* Pb₁₂Ti₁₁RuO₃₅F (Fmm2): HSE calculated Eg 2.05 eV
* Ba₄Cu₃O₇ (P4₂/mmc): r2SCAN+U cell volume per atom 17.1 Å³ per atom
* Nd2GaAlO6 (P21/c): HSE total (electronic + ionic) dielectric constant 19.9
* LiSi₂P₃ (Cmc2₁), (100) surface, slab: large: the study of adsorption in HSE06+D4 (starting from r2SCAN's structures) (remark: at this coverage) HSE06+D4 adsorption energy of hydrogen 0.27 eV
* Ni6SnSb (P4/mmm): r²SCAN bulk modulus 188 GPa
* HfTaSi (Pnma): r²SCAN modulus of rigidity (G) 104 GPa, modulus of elasticity in tension 261 GPa
* Sc₂Zr₃In₁₀Pb₅ (F222), H interstitial defect (Hᵢ): r²SCAN binding energy for single-H insertion -0.56 eV, ΔV on adding one H atom 5.3 Å3, change in total cell magnetisation on addition of one hydrogen atom 0.00 μ_B
* TbFeSi (P4/nmm): r²SCAN modulus of rigidity (G) 49 GPa, modulus of elasticity in tension 125 GPa
* CsHf₁₀RhZn₃Bi₄ (P4mm): r2SCAN+rVV10 modulus of rigidity (G) 26 GPa, modulus of elasticity in tension 69 GPa
* Tl₂InGaTe₄ (I4̄2m): HSE calculated smallest direct gap 1.02 eV, calculated Eg (with SOC) 0.81 eV; vs experiment: Tl2InGaTe4 (alloy, I4/mcm): band gap = 0.88 eV (photocurrent spectrum)
* Ba2BiO4 (I4/mmm): r²SCAN volumetric mass density 7.02 g cm⁻³, energy relative to competing phases 6 meV per atom, Fermi-level density of states 0.11 per eV per atom
* ZnVF₇ (Imma): HSE calculated Eg 3.44 eV
* Sc4HfSiO4(AsO4)4 (I41/a): r²SCAN volumetric mass density 4.89 g cm⁻³, energy relative to competing phases 13 meV per atom, cohesive energy of the solid 5.84 eV atom⁻¹
* BaHf₁₂C₃N₁₂ (C2/m): r2SCAN, for its lowest face γs 0.65 J/m2, work function Φ 1.21 eV
* Gd₂MgZrO₆ (P2₁/c): HSE06, on the structure from r2SCAN, of the electrons alone, at long wavelengths optical refractive index 2.010, Δn 0.054
* CeTh₂C₆ (C2/c): r²SCAN bulk modulus 96 GPa